First-principles data

compound; space group; system; theory; remark; theoretical energy gap [eV]; expt.
Heusler SnCo2Ti; -; +3% biaxial strain in the (110) plane, other dimensions held; rSCAN; -; 0.0; -
PuNaCO5; P63/mmc, No. 194; +1.2% biaxial strain in the (11-20) plane; PBE0; -; 5.2; -
C22H19NOSe; P1, No. 1; at 1 GPa; HSE06+D3(BJ); -; 3.0; -
Sr5LaN4; C2/m; +1% biaxial strain in the (100) plane; PBEsol; -; 0.0; -
Cu4SnGeTe6; Cm; +1% uniaxial strain along [010]; PBEsol; -; 0.0; -
Al2MgSe4; Ima2, No. 46; C2 order; B1WC; -; 2.5; -
LaVO4 (lanthanum vanadate); I41/a, No. 88; -; revPBE0; -; 5.5; LaVO4 (monoclinic monazite, P21/c): band gap 3.5 eV (powder)
alpha-calcium fluoride; -; -1% uniaxial strain along [111]; DD-r2SCANH; -; 12.7; unstrained CaF2 (Fm-3m): band gap 12.1 eV
SnGeTe3; P21/c, No. 14; -; HSE06; -; 0.8; -
Heusler MnNi2Sb; Fm-3m; +1% uniaxial strain along [001]; LDA; -; 0.0; -
Ca2GeO4; Ama2; -; PBEsol; -; 3.5; -
ordered CuVSe1.5S1.5; Pm, No. 6; -1.5% uniaxial strain along [001]; optB88-vdW; -; 0.0; -
CoTeMoO6; P21212, No. 18; -; evGW@r2SCAN; not the ground state; 4.0; -
NiTa3W2; P4/mmm, No. 123; -; PBEsol; -; 0.0; -
Mn5Si2Al; I4/mmm, No. 139; -; HISS; -; 0.0; -
SrCaLa2Ag2Se6; Pm; on the lattice of SrCaLa2Ag2Te6; vdW-DF3-opt1; -; 1.4; -